PBEsol run on ordered Ge0.375Si0.625 (Cmm2), uniaxially strained by +0.8% along [010] finished: computed smallest valence-to-conduction band gap at the same k-point = 0.321 eV
TPSS run on CaBr2 (P-3m1) finished: computed smallest valence-to-conduction band gap at the same k-point = 4.966 eV
HSE06 run on Nowotny–Juza LiZnN finished: computed smallest valence-to-conduction band gap at the same k-point = 2.165 eV [lab value: band gap 1.98 eV (photoacoustic spectroscopy)]
HSE06@PBE run on Rb2TeO3 (C2/m) finished: computed smallest valence-to-conduction band gap at the same k-point = 4.987 eV
HSE06 run on alpha-quartz GeO2 (P3221) finished: computed smallest valence-to-conduction band gap at the same k-point = 5.404 eV [lab value: band gap 6.6 eV (hexagonal, quartz type)]
HSEsol run on InGa2YN4 (P3m1) finished: computed smallest valence-to-conduction band gap at the same k-point = 1.772 eV
MS2 run on Al3P2As (I-4m2), in the unit cell of Ga3P2As finished: computed smallest valence-to-conduction band gap at the same k-point = 2.182 eV
HSE06@PBE run on W2MoO9 (Cmmm), at 10 gigapascals finished: computed smallest valence-to-conduction band gap at the same k-point = 2.658 eV
GW (G0W0@PBE) run on Na3VO4 (I-42m) finished: computed smallest valence-to-conduction band gap at the same k-point = 6.476 eV
r2SCANh run on La2TiO5 (Pnma), +2.4% uniaxial strain along [100] finished: computed smallest valence-to-conduction band gap at the same k-point = 4.870 eV
PBE+D3(BJ) run on Rb3BrI2 (P-3m1) finished: computed smallest valence-to-conduction band gap at the same k-point = 3.725 eV
HSE06@PBE run on ordered Sn0.5Ge0.5Se (Cmc2_1), biaxially strained by +2.4% in the (100) plane finished: computed smallest valence-to-conduction band gap at the same k-point = 0.554 eV
HSE06 run on CuGaCl4 (Cmmm), at 8 gigapascals finished: computed smallest valence-to-conduction band gap at the same k-point = 1.981 eV
HSE06@PBE run on zinc-blende ZnSe (F-43m) finished: computed smallest valence-to-conduction band gap at the same k-point = 2.294 eV [lab value: band gap 2.7 eV (zincblende, 298 K)]
PBE0@PBE run on W2Se3Te, sheet finished: computed smallest valence-to-conduction band gap at the same k-point = 2.528 eV
GW (G0W0@PBEsol) run on akimotoite (MgSiO3) (R-3), -2% biaxial strain in the (0001) plane finished: computed smallest valence-to-conduction band gap at the same k-point = 8.882 eV [lab value: unstrained MgSiO3 (enstatite, Pbca): band gap 8.8 eV (300 K, normal-incidence specular reflectance)]
HSE06@PBE run on ordered ZnSn0.5Ge0.5N2 (Pc), uniaxially strained by +2% along [100] finished: computed smallest valence-to-conduction band gap at the same k-point = 1.928 eV
HSE06@PBE run on BaMgSe2 (R-3m), at 4 gigapascals finished: computed smallest valence-to-conduction band gap at the same k-point = 3.036 eV
HSE06@PBE run on GeHf2O6 (C2) finished: computed smallest valence-to-conduction band gap at the same k-point = 6.119 eV
PBEsol0 run on CuBiBr4 (R-3m) finished: computed smallest valence-to-conduction band gap at the same k-point = 2.253 eV
r2SCAN+rVV10 run on Na12Au2CuAgO8 (Amm2), biaxially strained by -2% in the (001) plane finished: computed smallest valence-to-conduction band gap at the same k-point = 1.777 eV
r2SCAN run on Sc4GeTe7 (P-3m1) finished: computed smallest valence-to-conduction band gap at the same k-point = 1.216 eV
LDA run on MoSSe, two-dimensional structure finished: computed smallest valence-to-conduction band gap at the same k-point = 1.745 eV
PBE+D3 run on Sb2SeTe2, two-dimensional structure, under an in-plane biaxial strain of +1.5% finished: computed smallest valence-to-conduction band gap at the same k-point = 0.850 eV
B3LYP run on ordered AlAs0.5P0.5 (P-4m2) finished: computed smallest valence-to-conduction band gap at the same k-point = 2.828 eV
HSE06@PBE run on SiAsCl (Ima2), at 0.5 GPa finished: computed smallest valence-to-conduction band gap at the same k-point = 1.738 eV
PBE0 run on ordered In0.5Al0.5As0.5Sb0.5 (R3m) finished: computed smallest valence-to-conduction band gap at the same k-point = 1.298 eV
vdW-DF-cx run on Ta3VO10 (Pm), +1.2% biaxial strain in the (001) plane finished: computed smallest valence-to-conduction band gap at the same k-point = 1.586 eV
PBEsol run on In2Al3P3As2 (R3m) finished: computed smallest valence-to-conduction band gap at the same k-point = 1.402 eV
PBEsol run on M'-YTaO4 (P2/c), biaxially strained by +1% in the (010) plane finished: computed smallest valence-to-conduction band gap at the same k-point = 4.286 eV [lab value: unstrained YTaO4 (C2/c): optical gap 5.0 eV (single crystal, absorption edge from Tauc plots of polarized transmittance)]
WC run on B1 BaTe, +3.6% [001] uniaxial strain, lateral dimensions fixed finished: computed smallest valence-to-conduction band gap at the same k-point = 1.840 eV
HSE06 run on ScAlN2 (P4/mmm) finished: computed smallest valence-to-conduction band gap at the same k-point = 1.859 eV